Simulation summary

NiTiGe<sub>2</sub> (100) surface (space group Pmn2<sub>1</sub>, no. 31), 7.7 Å thick film / r²SCAN / work function φ: 4.42 eV
Ge<sub>5</sub>Si<sub>7</sub> (space group P3m1, no. 156), phosphorus on the silicon site (site 4 of 7), sublattice concentration 1/21 / HSE03 / calculated largest E<sub>g</sub> near the Fermi energy: 0.504 eV
hexagonal tungsten disilicide (0001) surface (space group P6<sub>2</sub>22, no. 180), 4.4 Å thick film / RPBE / work function φ: 4.31 eV [experiment: WSi2 (I4/mmm): work function = 4.7 eV (300 K)]
rhombohedral indium(III) oxide (0001) surface, 4.9 Å thick film / GGA-PBE / VBM depth below vacuum: 5.59 eV [experiment: In2O3 (Ia-3): ionisation energy = 8.15 eV]
Sn<sub>4</sub>Se<sub>5</sub>S<sub>3</sub> (space group Cm, no. 8), nanosheet, 2-layer-thick film / vdW-DF2 (remark: doubtful) / VBM depth below vacuum: 6.32 eV
natrite (soda ash), boron on the carbon site, 25% B doping / LDA (remark: doubtful: the moment doesn't fit the electron count, so bands are partly filled on this k-mesh) / net μ<sub>spin</sub> per cell: 0.896 μ_B / maximum site-projected spin moment: 0.282 μ_B
zirconium digermanide (010) surface (space group Cmcm, no. 63), 22.3 Å thick film / GGA-PBE / work function φ: 4.16 eV
beta-tin(IV) nitride (0001) surface, 3.5 Å thick film / GGA-PBEsol / VBM depth below vacuum: 6.11 eV [experiment: Sn3N4 (Fd-3m): ionisation energy = 5.9 eV (film)]
tungsten (110) surface, 11.3 Å thick film / GGA-PBE / electronic density of states near the Fermi level (within about 0.2 eV): 0.718 states/eV per atom
BiSrS<sub>2</sub>F, nanosheet / HSE06 / VBM depth below vacuum: 5.59 eV
Al<sub>3</sub>GaInN<sub>5</sub> (space group R3m, no. 160), lead on the indium site, sublattice concentration 1/4 / GGA-PBE / substitutional energy: 2.40 eV
LiRh2Si2 (space group P4/mbm), Ge substituting for Si, 1 in 12 / GGA-PBE / substitutional energy: 0.67 eV
Bi2SnGeO7 (space group Imma) / GGA-PBE / cell volume per atom: 13.2 Å^3/atom
NbTaN (space group P3m1, no. 156), neutral carbon interstitial, 27 atoms per supercell / GGA-PBE / electronic density of states near the Fermi level (within about 0.4 eV): 0.445 states/eV per atom
strontium diazenide (space group I4/mmm, no. 139) / PET-OMAD-S (machine-learned potential) / cell volume per atom: 14.7 Å^3/atom
CoFeB (space group Ima2, no. 46), neutral missing iron atom, in-plane biaxial strain of +1.5%, (001)-oriented ({100} in the tetragonal setting), supercell size 24 atoms, elemental reference states / MACE-MPA-0 (machine-learned potential) / defect formation enthalpy ΔH<sub>f</sub>: 1.97 eV
chalcopyrite ZnGeP2 (space group I-42d), Sn substituting for P, 1 in 16 / GGA-PBEsol / lattice constant a: 5.444 Å / lattice parameter c: 10.87 Å / average distance from the dopant site to its 4 nearest neighbors: 2.568 Å / change in average atomic volume: 2.158 %
CdPdO2 (space group Pmna) / r²SCAN (remark: doubtful: it includes the strain energy of another functional's geometry) / formation energy from the elements: -0.89 eV atom⁻¹
Ti2Mo2CN (space group I-4m2), (100) surface, 6.3 Å film / vdW-DF-C09 / work function φ: 3.64 eV
InVB<sub>2</sub>O<sub>6</sub> (space group R-3, no. 148) / SCAN / magnetic moment: 0.20 μB per atom
BiAgK<sub>2</sub>Sb<sub>2</sub> (space group P-4m2, no. 115), lead on the bismuth site, sublattice concentration 1/4 / PET-OMAD-S (machine-learned potential) / substitutional energy: -0.13 eV
FeB-type titanium monosilicide (space group Pnma, no. 62), neutral boron interstitial, Si-rich environment, 32 atoms per supercell / r²SCAN / defect formation enthalpy ΔH<sub>f</sub>: 1.44 eV
AlInNSb (11-20) surface (space group P3m1, no. 156), 5.8 Å thick film / r²SCAN (remark: doubtful: it includes the strain energy of another functional's geometry) / surface energy γ: 0.39 J/m^2
NbSi<sub>2</sub>C<sub>3</sub> (space group R3, no. 146), nitrogen on the carbon site (site 2 of 4), sublattice concentration 1/12 / GGA-PBE / lattice constant a: 5.531 Å / lattice parameter c: 15.86 Å / average distance from the dopant site to its 4 nearest neighbors: 1.956 Å / change in average atomic volume: -0.859 %
HgK<sub>4</sub>P<sub>2</sub> (11-20) surface (space group R-3m, no. 166), 5.6 Å thick film / GGA-PBEsol / VBM depth below vacuum: 2.15 eV
Sn<sub>2</sub>GeC<sub>3</sub>Si<sub>4</sub> (space group Cm, no. 8) / r²SCAN / mean nearest-neighbour (NN) distance of germanium for a coordination number of 4: 2.189 Å / mean nearest-neighbour (NN) distance of carbon for a coordination number of 4: 2.054 Å
Pb<sub>2</sub>K<sub>3</sub>CsO<sub>6</sub> (space group Pm, no. 6) / PBE+D3 / average electron effective mass: 0.45 m_e
Cd2SeTe (space group P3m1), neutral Se-on-Cd antisite (next to 1 Se and 3 Te), 36-atom cell, from the pure elements / GGA-PBE / defect formation enthalpy ΔH<sub>f</sub>: 2.06 eV
InGa4As5 (space group Cm), neutral As vacancy (site 2 of 5), 30-atom cell, from the pure elements / MACE-MPA-0 (machine-learned potential) / defect formation enthalpy ΔH<sub>f</sub>: 2.76 eV
aluminum (001) surface, 4.0 Å thick film / GGA-PBEsol / work function φ: 4.49 eV [experiment: work function = 4.41 eV (fcc, (001) face)]
Mo<sub>2</sub>WN<sub>3</sub> (space group P-6m2, no. 187) / GGA-PBEsol / lattice constant a: 2.845 Å / lattice parameter c: 8.527 Å / density: 11.61 g cm⁻³ / mean distance to the closest neighbouring atom: 2.155 Å / shortest nearest-neighbor distance: 2.147 Å
alpha-tin monoselenide (space group Pnma, no. 62), nanosheet, 4-layer-thick film / LDA / electron affinity χ: 3.92 eV [experiment: SnSe (orthorhombic (GeS-type, Pnma)): electron affinity = 4.03 eV ((100) face, photoemission plus optical absorption)]